Simulation summary

The (10-10) surface of PdPtSb2 in P-3m1 (7.1 Å film) was studied in PET-OMat-S (machine-learned potential), where its specific surface energy equals 0.56 J/m^2. Within BEEF-vdW, the (10-11) surface of Y4Pd2Ag in R-3m (12.6 Å film) (remark: doubtful: it includes the strain energy of another functional's geometry) is found to have a specific surface energy of 1.08 J/m^2. Within rVV10, an Al dopant on a Pt site in PtTe4Ti in P-3m1 (1 out of 4) is found to have a ΔE_sub of 0.25 eV. The (100) surface of WTaAs3 in C2/m (11.0 Å film) was studied in HSE06, where its computed bandgap energy equals 0.00 eV. Within HSE06, ceria (CeO2) is found to have a V/N of 13.1 Å³/atom. As measured, CeO2 (Fm-3m) has a volume of 13.18 Å³/atom (298 K, diffraction). Within PBEsol, Ag4AlCdIn2La2 in P4mm (remark: doubtful: the cell and its end members may not have kept one structure) is found to have a LaAg2AlIn–LaAg2CdIn mixing energy (P4/mmm endmembers as reference) of 1.982 meV/atom. CuF3Na(001) surface in Pnma (film thickness 8.1 Å) was studied in HSE06, where its mean nearest-neighbour distance equals 1.968 Å, its film thickness (nucleus to nucleus) equals 6.998 Å and its minimum atomic pair distance r_min equals 1.849 Å. Within r2SCAN, Cu2Se2SiTe2Zn in P1 is found to have a formation energy from the elements of -0.34 eV atom⁻¹.